Computed values

Formula & Space group & System & Theory & Heat of formation [eV atom⁻¹] & experiment \\
\hline
Ni5H & I4/m, #87 & - & r²SCAN & 0.0 & - \\
RuVF6 & P-1, #2 & - & r²SCAN+U & -2.5 & - \\
MnReBr6 & Pnnm, #58 & - & r²SCAN+U & -0.7 & - \\
NiBO3 & R-3, #148 & - & r²SCAN & -1.8 & - \\
Bi2O2Se & I4/mmm & - & HSE06+D3 & -1.0 & formation enthalpy -438 kJ/mol, or -0.907 eV per atom (give or take 0.035, at 298 K, from decomposition pressures) \\
La2CoMnO6 & C2/m & - & GGA-PBE & -2.4 & - \\
NaLiV2Cl6 & R3, #146 & - & r²SCAN+U & -1.8 & - \\
Ga3Al5O12 & R3 & - & r²SCAN & -2.8 & - \\
Sc2Sb3Te3Br9 & P31m, #157 & - & r²SCAN+rVV10 & -1.1 & - \\
Na3Bi & Fm-3m & - & r²SCAN+rVV10 & -0.5 & Na3Bi (P63/mmc): formation enthalpy -191 kJ/mol \\
Ca3Si2B14 & I4/mmm, #139 & spin polarization neglected & r²SCAN & -0.3 & - \\
Ag3Hf2F14 & C2/m, #12 & - & r²SCAN & -2.7 & - \\
CuO & I4/mmm & no spin & GGA-PBE & -0.4 & CuO (tenorite, C2/c): formation enthalpy -157.3 kJ/mol (298 K) \\
K2InIO6 & R3 & - & GGA-PBE & -1.1 & - \\
Ag4GeS4 & P-421c & - & GGA-PBE & -0.1 & Ag4GeS4 (phase not stated): formation enthalpy -235 kJ/mol (298 K, EMF) \\
CaTiO3 (calcium titanate) & R-3, #148 & - & GGA-PBE & -3.1 & CaTiO3 (Pnma): formation enthalpy -1661 kJ/mol, or -3.442 eV/atom (298 K, Kubaschewski's thermochemical tables) \\
LiRuO3 & R-3 & - & r²SCAN & -1.5 & - \\
Rb2CoO3 & C2/m & - & r²SCAN+U & -1.4 & - \\
Ca2Rh3As & R-3m, #166 & - & r²SCAN+rVV10 & -0.7 & - \\
CaIr2As2 & P4/nmm, #129 & - & r²SCAN+rVV10 & -0.7 & - \\
L12 TaRh3 & Pm-3m & - & r²SCAN & -0.7 & - \\
Pb2Lu2O5 & P21/m & - & HSE & -2.4 & - \\
Fe8Co2Be5Si5 & I4/m, #87 & spin polarization neglected & r²SCAN & -0.2 & - \\
Li2EuBO4 & I-42m, #121 & - & r²SCAN & -2.6 & - \\